How well do first-principles methods describe Cs2Cu3ZrF12 (P21/m)?

Volume. Calculations give 15.74 Å³/atom with r²SCAN+U and 15.77 Å³/atom with r2SCAN. Experiment gives 16.13 Å³/atom (125 K, diffraction).